r²SCAN run on In5AsSb4 (space group R3m) finished: density of electronic states g(E) within roughly 0.2 eV on either side of the Fermi level = 0.038 states/eV per atom
GGA-PBEsol run on Hf2RuN3 (space group Immm) finished: lowest Γ-point phonon frequency excluding acoustic modes (imaginary reported as negative) = -105.3 cm-1
r²SCAN run on AlGaSb2O8 (space group P2), +0.5% biaxial strain in the (001) plane finished: a-axis length = 4.524 angstrom, lattice parameter b = 5.533 angstrom, cell length c = 4.960 angstrom, ρ_calc = 6.262 g/cm³, average nearest-neighbor distance ⟨d_NN⟩ = 1.936 angstrom, shortest O nearest-neighbour distance = 1.892 angstrom
r²SCAN run on 4H-ZnS, +1.6% uniaxial strain along [0001] finished: cell volume per atom = 19.7 Å³ per atom [observed: unstrained ZnS (4-layer polytype, P63mc): volume = 19.81 Å³/atom (diffraction)]
DFT-LDA run on CaZnAsH (space group R-3m) (remark: doubtful: it includes the strain energy of another functional's geometry) finished: ΔE_f = -0.75 eV atom⁻¹
r²SCAN run on HgCd3SeTe3 (space group P3m1) finished: lowest Γ-point phonon frequency excluding acoustic modes (imaginary reported as negative) = 19.69 cm-1
SCAN run on CdZn3O4 (space group P-4m2) finished: orientationally averaged effective hole mass (harmonic average) = 0.358 mₑ
WC run on MgY2SiO6 (space group I4/m) (remark: doubtful) finished: orientationally averaged effective hole mass (harmonic average) = 2.447 mₑ
DFT-LDA run on B19 TiNi (space group Pmma) finished: density of electronic states g(E) within roughly 0.2 eV on either side of the Fermi level = 1.052 states/eV per atom, ⟨v_F⟩ = 2.747 10⁵ m/s
DFT-LDA run on ZrVMo (space group P3m1) finished: density of electronic states g(E) within roughly 0.2 eV on either side of the Fermi level = 1.151 states/eV per atom, ⟨v_F⟩ = 3.209 10⁵ m/s
GFN1-xTB (tight binding) run on InGa4P5 (space group I-4) finished: elastic stiffness coefficient c44 = 48.85 GPa, Hill-averaged Poisson ratio = 0.276, empirical Vickers hardness estimate = 5.733 GPa, polycrystalline longitudinal sound velocity = 5.558 km/s, aggregate shear-wave velocity V_S = 3.093 km/s, Θ_D (elastic) = 360.8 K
r²SCAN run on LiIn2AsS2 (space group I-4m2) finished: a-axis length = 4.140 angstrom, cell length c = 17.20 angstrom, ρ_calc = 4.231 g/cm³, average nearest-neighbor distance ⟨d_NN⟩ = 2.493 angstrom
PET-MAD-S 1.6 (machine-learned potential) run on Ta2CdC (space group P6_3/mmc) finished: cell volume per atom = 15.3 Å³ per atom
PET-OMAD-S (machine-learned potential) run on KSrBiBr6 (space group P312) finished: bulk modulus K = 11 GPa
GGA-PBEsol run on ε1-Cu3Ge (space group Pmmn), +2% biaxial strain in the (010) plane finished: cell volume per atom = 12.4 Å³ per atom
GGA-PBEsol run on In3PAsSb (space group C222) finished: lowest Γ-point phonon frequency excluding acoustic modes (imaginary reported as negative) = 41.44 cm-1, average κ_L at 300 K = 9.330 W/(m K), average κ_L at 300 K (isotopically pure) = 9.350 W/(m K)